Within HSE06@PBE, the (001) facet of rock-salt sodium fluoride (11.6 Å slab) is found to have a calculated minimum direct energy gap of 7.756 eV. When bulk NaF (Fm-3m) is measured, the band gap is 11.5 eV.
The (100) surface of Mg2SnSiN4 [I-4] (4.7 Å film) was studied in DFT-LDA, where its calculated minimum direct energy gap equals 0.918 eV.
Within HSE06@PBE, Cd2HgS2Se [P3m1] is found to have a calculated minimum direct energy gap of 0.964 eV.
The (11-20) facet of Br3 Cl3 Cs1 K1 Pt1 [R3m] (3.7 Å slab) was studied in DFT (PBEsol), where its calculated minimum direct energy gap equals 1.833 eV.
Within DFT (PBEsol), HfO2 [Pbca] is found to have a calculated minimum direct energy gap of 3.926 eV. Experimentally, HfO2 (monoclinic, P21/c) has a smallest direct gap of 5.61 eV (powder, 300 K, diffuse reflectance).
Within PBE+D3(BJ), the (11-20) facet of ordered AlAs0.2Sb0.8 [R3m] (4.3 Å slab) is found to have a calculated minimum direct energy gap of 1.686 eV.
Within HSE06@PBE, Ca2NH (calcium nitride hydride) [P-3m1] is found to have a calculated minimum direct energy gap of 3.002 eV.
Within rSCAN, a sheet of ordered GaTe0.5Se0.5 [R3m] (N = 3 layers) is found to have a calculated minimum direct energy gap of 1.008 eV. Experiment gives GaTe0.5Se0.5 (alloy, monoclinic, C2/m) a band gap of 1.8 eV (nanostructure, photoluminescence).
Within HSE06@PBE, SnSiO4 [P-421m] is found to have a calculated minimum direct energy gap of 4.184 eV.
The (110) facet of KI (potassium iodide) [Pm-3m] (6.1 Å slab) was studied in PBE+D4, where its calculated minimum direct energy gap equals 3.124 eV. In experiments on bulk KI (Fm-3m), the optical gap is 5.8 eV (lowest absorption peak).
Within DFT (PBEsol), a (100) film of SiO2 (about 8 Å thick) is found to have a calculated minimum direct energy gap of 5.423 eV.
The (100) surface of SnHfO4 [Cmmm] (6.8 Å film) was studied in HSE06@PBE, where its calculated minimum direct energy gap equals 3.496 eV.